Computed values

At the optB86b-vdW level, RhO$_{2}$H (R3m) shows a volume per atom of 9.3 Å³ per atom.
At the r2SCAN meta-GGA level, intermetallic MgPtGa$_{2}$ (Cmcm) shows a volume per atom of 17.0 Å³ per atom.
According to r2SCAN+rVV10, zinc indium sulfide (ZnIn$_{2}$S$_{4}$) (I$\bar{4}$2d) has a volume per atom of 22.5 Å³ per atom. Experiment gives ZnIn2S4 (R3m) a volume of 22.65 Å³/atom (diffraction).
At the r2SCAN meta-GGA level, niobium vanadium boride (NbV$_{2}$B$_{2}$) (P4/mbm) shows a volume per atom of 10.8 Å³ per atom.
At the r2SCAN+U level, sodium lithium iron oxide (NaLiFeO$_{3}$) (Fdd2) shows a volume per atom of 9.8 Å³ per atom.
At the HSE06 hybrid DFT level, LuO$_{2}$H (Pmn2$_{1}$) shows a volume per atom of 10.3 Å³ per atom.
At the r2SCAN+D4 level, S8O (Cmc21) shows a volume per atom of 26.0 Å³ per atom. Experiment gives S8O (Pca21) a volume of 23.66 Å³/atom (diffraction).
According to r2SCAN meta-GGA, silver ruthenium fluoride (AgRuF$_{6}$) (R$\bar{3}$) has a volume per atom of 12.8 Å³ per atom.